DFT results

formula & space group & case & theory & computed band gap [eV] & measured \\
\hline
ZrMo3C2N2 & P-3m1, #164 & +3% (11-20) biaxial strain, out-of-plane dimension fixed & GGA-PBEsol & 0.00 & - \\
ZrSiO4 & P-3m1, #164 & - & LDA & 3.81 & ZrSiO4 (I41/amd): band gap 7.1 eV (estimate from synchrotron-excited luminescence spectra) \\
alpha-BeI2 & Ibam, #72 & - & PBEsol+D3(BJ) & 3.96 & - \\
Ga3P2As & P3m1, #156 & (0001) in-plane biaxial strain of -0.8% & LDA+SOC & 1.06 & - \\